{"compound": "CdAu3", "space_group": "Fm-3m", "method": "DFT (LDA)", "theoretical bandgap energy [eV]": 0.00}
{"compound": "PbGeSTe", "space_group": "R3m", "method": "DFT-PBEsol", "hole effective mass m_h* harmonically averaged over directions [m_e]": 0.119}
{"compound": "In2GeSiO7", "space_group": "Cm", "system": "+2.4% biaxial strain in the (001) plane", "method": "DFT-PBE", "unit cell dimension a [angstrom]": 6.882, "length of lattice vector b [angstrom]": 9.076, "c-axis length [angstrom]": 4.790, "ρ_calc [g/cm3]": 5.055, "avg. NN distance r_NN [angstrom]": 1.781, "minimum first-shell distance around Ge [angstrom]": 1.751}
{"compound": "CuAu-ordered In0.5Ga0.5Sb", "method": "DFT-PBE", "remark": "doubtful", "VRH shear modulus G [GPa]": 21.44, "Young's modulus E in the Hill approximation [GPa]": 54.62, "elastic stiffness constant C11 [GPa]": 69.45, "elastic stiffness constant C12 [GPa]": 21.24, "elastic stiffness constant C13 [GPa]": 29.47, "elastic stiffness constant C33 [GPa]": 62.78}
{"compound": "Tl2KAsO4", "space_group": "I-42m", "method": "DFT (LDA)", "V/N [Å³/atom]": 18.3}
{"compound": "ordered Sn0.5Ge0.5", "space_group": "P6_3mc", "system": "at 6 GPa", "method": "DFT-PBE", "ρ_calc [g/cm3]": 5.873, "avg. NN distance r_NN [angstrom]": 2.597, "shortest interatomic distance involving Sn [angstrom]": 2.597}
{"compound": "AlCu2Zr", "space_group": "Fm-3m", "system": "on the lattice of ZrCu2Cd", "method": "DFT-PBE", "avg. NN distance r_NN [angstrom]": 2.778, "average distance from the Al site to its 8 nearest neighbors [angstrom]": 2.778}
{"compound": "ScTeCl", "system": "nanosheet, +3% biaxial strain in its plane", "method": "DFT-PBEsol", "remark": "doubtful", "electron affinity [eV]": 3.77}
{"compound": "Cd2SSe", "space_group": "P3m1", "system": "-0.75% uniaxial strain along [0001]", "method": "HSE06@PBE", "theoretical E_g^dir [eV]": 1.504}
{"compound": "ordered Zr0.5Hf0.5O2", "space_group": "P-4m2", "system": "at 12 GPa", "method": "PW91", "V/N [Å³/atom]": 10.8}
{"compound": "Zr7WN8", "space_group": "P-3m1", "method": "PET-OMat-S (machine-learned potential)", "remark": "without LO-TO splitting", "highest Γ-point phonon frequency [1/cm]": 503}
{"compound": "Nb2TiN3", "space_group": "P4/mmm", "method": "PET-OMAD-S (machine-learned potential)", "V/N [Å³/atom]": 10.2}
{"compound": "MoSnCaO6", "space_group": "P312", "method": "DFT-PBE", "ΔH_f [eV atom⁻¹]": -2.08}
{"compound": "ordered Zr0.6Ti0.4N", "space_group": "C2/m", "method": "MACE-MPA-0 (machine-learned potential)", "K_0 [GPa]": 248}
{"compound": "ZrTa2Nb2N5", "space_group": "R3m", "method": "DFT (r2SCAN)", "V/N [Å³/atom]": 10.9}
{"compound": "Mg2Sc2AlGaO8", "space_group": "Pm", "method": "MACE-MPA-0 (machine-learned potential)", "V/N [Å³/atom]": 11.3}
{"compound": "SnZrBa2O6", "space_group": "P4/mmm", "method": "DFT-PBEsol", "remark": "doubtful", "hole effective mass m_h* harmonically averaged over directions [m_e]": 1.334}
{"compound": "Hf2BiKO6", "space_group": "Pmm2", "system": "-1.5% uniaxial strain along [010]", "method": "DFT (r2SCAN)", "remark": "doubtful", "effective mass of electrons [m_e]": 1.24}
{"compound": "VZnO3", "space_group": "Cmcm", "method": "vdW-DF", "total magnetic moment per atom [μB/atom]": 0.20}
{"compound": "MgLa2Ge2", "space_group": "P4/mbm", "system": "-2% uniaxial strain along [110]", "method": "DFT-PBEsol", "D(E) averaged from about 0.2 eV below to about 0.2 eV above E_F [states/eV per atom]": 0.394, "energy difference ΔE with respect to the unstrained lattice [meV atom⁻¹]": 3.487, "tension-positive uniaxial stress [GPa]": -2.076}
{"compound": "NaI", "space_group": "Fm-3m", "system": "+0.8% biaxial strain in the (110) plane", "observed": "unstrained NaI (Fm-3m): band gap 5.9 eV (at an uncertain temperature)", "method": "PW91", "theoretical bandgap energy [eV]": 3.55}
{"compound": "Sn4C3Ge", "space_group": "P-43m", "method": "DFT (LDA)", "remark": "without LO-TO splitting", "highest Γ-point phonon frequency [1/cm]": 534}
{"compound": "ordered In0.8Al0.2P", "space_group": "R3m", "method": "PET-OMAD-S (machine-learned potential)", "ΔH_f [eV atom⁻¹]": -0.26}
{"compound": "Sr2KAsI2", "space_group": "P-6m2", "system": "on the lattice of RbSr2AsI2", "method": "rSCAN", "theoretical E_g^dir [eV]": 1.239}
{"compound": "antifluorite Be2Si", "system": "+1% biaxial strain in the (001) plane", "method": "DFT-PBEsol", "theoretical bandgap energy [eV]": 0.00}
{"compound": "PbK2ClF6", "space_group": "Fm-3m", "system": "at 1 GPa", "method": "DFT (r2SCAN)", "D(E) averaged from about 0.2 eV below to about 0.2 eV above E_F [states/eV per atom]": 0.810}
{"compound": "NbZrSrBaO6", "space_group": "F-43m", "system": "+1.6% biaxial strain in the (110) plane", "method": "RPBE", "theoretical bandgap energy [eV]": 0.00}
{"compound": "PbHf2W2S6", "space_group": "P4/mmm", "method": "PET-OMAD-S (machine-learned potential)", "VRH shear modulus G [GPa]": 47.50, "Young's modulus E in the Hill approximation [GPa]": 123.5, "elastic stiffness constant C11 [GPa]": 268.2, "elastic stiffness constant C12 [GPa]": 39.81, "elastic stiffness constant C13 [GPa]": 55.01, "elastic stiffness constant C33 [GPa]": 130.7}
{"compound": "ordered Ge0.25Si0.75O2", "space_group": "C2", "system": "-1.6% uniaxial strain along [010]", "method": "DFT (r2SCAN)", "unit cell dimension a [angstrom]": 7.074, "length of lattice vector b [angstrom]": 6.938, "c-axis length [angstrom]": 6.924, "ρ_calc [g/cm3]": 2.784, "avg. NN distance r_NN [angstrom]": 1.626, "minimum first-shell distance around O [angstrom]": 1.611}
{"compound": "FeNiB2", "space_group": "Pmn21", "system": "+2% biaxial strain in the (001) plane", "method": "SevenNet-0 (machine-learned potential)", "V/N [Å³/atom]": 8.2}
{"compound": "ordered AlSe0.75S0.25", "space_group": "P3m1", "method": "PBE+rVV10L", "remark": "doubtful: it includes the strain energy of another functional's geometry", "ΔH_f [eV atom⁻¹]": -0.73}
{"compound": "Mg7ZnO8", "space_group": "P2/m", "system": "+3.6% shear strain between [100] and [010]", "method": "DFT (r2SCAN)", "energy difference ΔE with respect to the unstrained lattice [meV atom⁻¹]": 5.027, "shear stress σ_s [GPa]": 4.804}